crystal & space group & system & functional & volume [Å³/atom] & expt. \\
\hline
F6 I1 Rb1 & No. 148 & - & DFT-PBEsol & 17.7 & - \\
Ni1 Ru2 Ti1 & No. 123 & - & r²SCAN+rVV10 & 13.0 & - \\
C3 Si3 Sn2 & No. 6 & - & DFT-PBEsol & 14.9 & - \\
Au1 In2 Pd1 & No. 164 & - & TM & 20.8 & - \\
Ag3 Ba2 Li1 Y2 & No. 107 & -1% uniaxial strain along [001] & DFT (r2SCAN) & 28.8 & - \\
Cu1 Y1 Zr2 & No. 99 & - & DFT-PBEsol & 21.3 & - \\
Hg2 Mg1 Te5 Zn2 & No. 44 & - & PBEsol+D3(BJ)+U & 30.3 & - \\
Al1 Co2 La1 & No. 166 & - & HSE12s & 21.7 & - \\
Al3 Bi2 Ga1 Sb2 & No. 42 & -1% uniaxial strain along [010] & hybrid DFT (HSE06) & 30.4 & - \\
Cd5S2Se3 & R3m & -0.5% biaxial strain in the (0001) plane & DFT-PBEsol & 26.6 & - \\
ZrTiS6 & Pm & - & rVV10 & 20.3 & - \\
Hf2 O1 Se1 & No. 194 & - & BLYP & 16.2 & - \\
Ge5 Si1 Sn4 & No. 44 & -1% biaxial strain in the (010) plane & GFN1-xTB (tight binding) & 26.9 & - \\
Cs2SnBrCl3I2 & Fmm2 & +3% biaxial strain in the (100) plane & r²SCAN+D3(BJ) & 36.9 & - \\
Zr2N2Se & P63/mmc & at 8 GPa & DFT-PBEsol & 14.3 & - \\
Cs2CaMgF6 & Fm-3m & - & DFT-PBEsol & 16.1 & - \\
VTi2SiC4 & P3m1 & -1.5% uniaxial strain along [11-20] & PET-OMat-S (machine-learned potential) & 12.1 & - \\
Ga2Se2S & Cm & -1.5% biaxial strain in the (100) plane & r²SCAN+D3(BJ) & 21.7 & - \\
Bi1 Cl1 I2 Mg3 & No. 6 & - & DFT-PBEsol & 36.5 & - \\
Cu2Sb-type MnAlGe & P4/nmm & - & DFT (r2SCAN) & 14.8 & volume = 15.15 Å³/atom (diffraction) \\
Ga1 O6 P1 Sr2 & No. 225 & - & DFT (r2SCAN) & 10.4 & - \\
Cd1 Li2 Sn1 Te4 & No. 121 & - & MACE-MPA-0 (machine-learned potential) & 33.6 & - \\
Hg3 K6 O1 & No. 12 & at 3 GPa & DFT (LDA) & 26.9 & - \\
Ca2CdO3 & P-3m1 & - & PET-OMAD-S (machine-learned potential) & 13.3 & - \\